{"formula": "VAl2B2O7", "sg": "R32", "case": "W substituting for V, 1 in 4", "xc": "TASK", "calculated largest Eg near the Fermi energy [eV]": 1.343, "calculated energy separation between the highest filled and lowest empty states [eV]": 0.107}
{"formula": "stannite Cu2ZnGeS4", "sg": "No. 121", "xc": "MGGAC", "calculated largest Eg near the Fermi energy [eV]": 1.158, "calculated energy separation between the highest filled and lowest empty states [eV]": 1.158, "experimental value": "band gap = 2.25 eV (stannite, 300 K, direct)"}
{"formula": "Bi2Sb2STe5", "sg": "No. 8", "case": "neutral sulfur on the antimony site (site 2 of 2), 30-atom simulation cell", "xc": "HSE06+D3(BJ)", "remark": "doubtful: the moment doesn't fit the electron count, so bands are partly filled on this k-mesh", "calculated largest Eg near the Fermi energy [eV]": 0.476, "calculated energy separation between the highest filled and lowest empty states [eV]": 0.000, "total spin magnetic moment of the cell [Bohr magnetons]": 0.500, "maximum local spin moment [Bohr magnetons]": 0.118}
{"formula": "BaCoSO", "sg": "No. 11", "case": "lanthanum substitutional on barium, substituted fraction x = 1/8", "xc": "r²SCANh", "calculated largest Eg near the Fermi energy [eV]": 1.562, "calculated energy separation between the highest filled and lowest empty states [eV]": 1.562, "total spin magnetic moment of the cell [Bohr magnetons]": 1, "maximum local spin moment [Bohr magnetons]": 2.417, "experimental value": "undoped BaCoSO (Cmcm): band gap = 1.3 eV (single crystal, 295 K, optical conductivity from reflectance)"}
{"formula": "kesterite-type Cu2ZnSnS4", "xc": "PBEsol+D3(BJ)", "remark": "doubtful", "calculated largest Eg near the Fermi energy [eV]": 0.240}
{"formula": "InGa5S6", "sg": "No. 156", "case": "cadmium substitutional on indium, substituted fraction x = 1/4", "xc": "HSE06+D3(BJ)", "calculated largest Eg near the Fermi energy [eV]": 1.878, "total spin magnetic moment of the cell [Bohr magnetons]": 1, "maximum local spin moment [Bohr magnetons]": 0.103}
{"formula": "CaB4O7", "sg": "Pmn21", "case": "Zn substituting for B (site 2 of 2), 1 in 16", "xc": "r²SCAN+D3(BJ)", "calculated largest Eg near the Fermi energy [eV]": 5.857, "calculated energy separation between the highest filled and lowest empty states [eV]": 0.769}
{"formula": "Ga3B4P7", "sg": "I-4m2", "case": "Ge substituting for Ga (site 2 of 2), 16.7% Ge", "xc": "DFT (r2SCAN)", "calculated largest Eg near the Fermi energy [eV]": 0.300, "calculated energy separation between the highest filled and lowest empty states [eV]": 0.000}
{"formula": "thortveitite-type Sc2Ge2O7", "sg": "C2/m", "xc": "DD-r²SCANH", "calculated largest Eg near the Fermi energy [eV]": 7.801, "calculated energy separation between the highest filled and lowest empty states [eV]": 7.801}
{"formula": "In4Al3As4Sb3", "sg": "No. 44", "case": "neutral antimony on the arsenic site (site 1 of 4), 28-atom simulation cell", "xc": "DFT (r2SCAN)", "calculated largest Eg near the Fermi energy [eV]": 0.564, "calculated energy separation between the highest filled and lowest empty states [eV]": 0.564}
{"formula": "InSiTe3", "sg": "No. 162", "xc": "r²SCAN0", "calculated largest Eg near the Fermi energy [eV]": 1.925, "calculated energy separation between the highest filled and lowest empty states [eV]": 1.925}
{"formula": "Sr2TeBr2", "sg": "No. 166", "xc": "HSE06+D3(BJ)", "calculated largest Eg near the Fermi energy [eV]": 3.537, "calculated energy separation between the highest filled and lowest empty states [eV]": 3.537}
{"formula": "AgNCO", "sg": "No. 63", "case": "scandium substitutional on silver, 8.33% Sc-doped", "xc": "DFT (PBEsol)", "calculated largest Eg near the Fermi energy [eV]": 1.360, "calculated energy separation between the highest filled and lowest empty states [eV]": 0.000, "experimental value": "undoped AgNCO (Cmcm): optical gap = 4.0 eV (optical)"}
{"formula": "MgSe", "sg": "No. 59", "case": "silver substitutional on magnesium (site 2 of 2), substituted fraction x = 1/24", "xc": "hybrid DFT (HSE06)", "calculated largest Eg near the Fermi energy [eV]": 2.331, "calculated energy separation between the highest filled and lowest empty states [eV]": 0.743, "total spin magnetic moment of the cell [Bohr magnetons]": 1, "maximum local spin moment [Bohr magnetons]": 0.198, "experimental value": "undoped MgSe (zinc blende, F-43m): band gap = 4.05 eV (300 K)"}
{"formula": "Mg3WO6", "sg": "No. 148", "case": "molybdenum substitutional on tungsten (site 1 of 2), substituted fraction x = 1/4", "xc": "HISS", "calculated largest Eg near the Fermi energy [eV]": 4.753, "calculated energy separation between the highest filled and lowest empty states [eV]": 4.753}
{"formula": "BaNiO3", "sg": "No. 186", "case": "beryllium substitutional on oxygen, 4.17% Be-doped", "xc": "hybrid DFT (HSE06)", "remark": "doubtful", "calculated largest Eg near the Fermi energy [eV]": 2.199, "calculated energy separation between the highest filled and lowest empty states [eV]": 2.199, "total spin magnetic moment of the cell [Bohr magnetons]": 2, "maximum local spin moment [Bohr magnetons]": 0.856}
{"formula": "Hg3ZnS4", "sg": "No. 215", "xc": "LMBJ", "calculated largest Eg near the Fermi energy [eV]": 1.302, "calculated energy separation between the highest filled and lowest empty states [eV]": 1.302}
{"formula": "RbK3Cu2As2", "sg": "No. 6", "case": "neutral hydrogen interstitial, 32-atom simulation cell", "xc": "DFT (LDA)", "calculated largest Eg near the Fermi energy [eV]": 0.297, "calculated energy separation between the highest filled and lowest empty states [eV]": 0.000}
{"formula": "delafossite CuGaO2", "case": "rhenium substitutional on gallium, 7.69% Re-doped", "xc": "r²SCAN+D3(BJ)-ATM", "remark": "doubtful: the moment doesn't fit the electron count, so bands are partly filled on this k-mesh", "calculated largest Eg near the Fermi energy [eV]": 1.066, "calculated energy separation between the highest filled and lowest empty states [eV]": 0.000, "experimental value": "undoped CuGaO2 (R-3m): band gap = 2.55 eV (powder, optical absorption)"}
{"formula": "Be2PN3", "sg": "No. 36", "case": "arsenic substitutional on nitrogen (next to 3 Be and 1 P), substituted fraction x = 1/18", "xc": "DD-RSH-CAM", "calculated largest Eg near the Fermi energy [eV]": 4.996, "calculated energy separation between the highest filled and lowest empty states [eV]": 4.996}
{"formula": "BeZnS2", "sg": "I-42d", "case": "neutral Zn vacancy, 32-atom cell", "xc": "hybrid DFT (HSE06)", "calculated largest Eg near the Fermi energy [eV]": 2.680, "calculated energy separation between the highest filled and lowest empty states [eV]": 0.537, "total spin magnetic moment of the cell [Bohr magnetons]": 2, "maximum local spin moment [Bohr magnetons]": 0.307}
{"formula": "Rb2Ag2ZrS2Se2", "sg": "No. 5", "xc": "DD-r²SCANH", "calculated largest Eg near the Fermi energy [eV]": 3.566, "calculated energy separation between the highest filled and lowest empty states [eV]": 3.566}
{"formula": "Ba4Ta2O9", "sg": "No. 176", "case": "germanium substitutional on oxygen (5-fold site), substituted fraction x = 1/18", "xc": "DFT (r2SCAN)", "calculated largest Eg near the Fermi energy [eV]": 2.040, "calculated energy separation between the highest filled and lowest empty states [eV]": 0.938}
{"formula": "BeZn3Te4", "sg": "No. 215", "case": "selenium substitutional on tellurium, substituted fraction x = 1/16", "xc": "r²SCAN0", "calculated largest Eg near the Fermi energy [eV]": 3.546, "calculated energy separation between the highest filled and lowest empty states [eV]": 3.546}
{"formula": "w-BN", "case": "nickel substitutional on boron, substituted fraction x = 1/36", "xc": "DD-RSH-CAM", "remark": "doubtful", "calculated largest Eg near the Fermi energy [eV]": 4.389, "experimental value": "undoped BN (phase not stated): band gap = 6.0 eV (indirect)"}
{"formula": "Cu2CrGaO4", "sg": "No. 12", "case": "nickel substitutional on copper, substituted fraction x = 1/8", "xc": "DD-r²SCANH", "remark": "doubtful", "calculated largest Eg near the Fermi energy [eV]": 1.782, "experimental value": "CuGa0.5Cr0.5O2 (alloy, rhombohedral delafossite, R-3m): band gap = 2.79 eV (film, 300 K, UV-Vis transmittance)"}
{"formula": "Ga2Si2O7", "sg": "No. 14", "case": "aluminum substitutional on gallium, substituted fraction x = 1/8", "xc": "SOGGA", "calculated largest Eg near the Fermi energy [eV]": 3.917, "calculated energy separation between the highest filled and lowest empty states [eV]": 3.917}
{"formula": "NiAs-type MgTe", "sg": "No. 194", "case": "germanium substitutional on tellurium, 6.25% Ge-doped", "xc": "DD-RSH-CAM", "calculated largest Eg near the Fermi energy [eV]": 0.837, "calculated energy separation between the highest filled and lowest empty states [eV]": 0.837, "total spin magnetic moment of the cell [Bohr magnetons]": 2, "maximum local spin moment [Bohr magnetons]": 0.723, "experimental value": "undoped MgTe (phase not stated): band gap = 3.49 eV"}
{"formula": "Cs2NaTlF6", "sg": "No. 225", "case": "silicon substitutional on thallium, substituted fraction x = 1/4", "xc": "hybrid DFT (HSE06)", "calculated largest Eg near the Fermi energy [eV]": 5.140, "calculated energy separation between the highest filled and lowest empty states [eV]": 0.000}
{"formula": "Al4B2As3Sb3", "sg": "No. 8", "xc": "hybrid DFT (HSE06)", "calculated largest Eg near the Fermi energy [eV]": 0.859, "calculated energy separation between the highest filled and lowest empty states [eV]": 0.859}
{"formula": "chalcopyrite CuAlS2", "sg": "I-42d", "xc": "SCAN", "calculated largest Eg near the Fermi energy [eV]": 2.281, "calculated energy separation between the highest filled and lowest empty states [eV]": 2.281, "experimental value": "band gap = 3.46 eV"}
{"formula": "YNbO4", "sg": "P2/c", "case": "neutral O interstitial, 24-atom cell", "xc": "hybrid DFT (HSE06)", "calculated largest Eg near the Fermi energy [eV]": 5.026, "calculated energy separation between the highest filled and lowest empty states [eV]": 5.026, "experimental value": "undoped YNbO4 (C2/c): band gap = 4.1 eV (powder, absorption edge and luminescence excitation)"}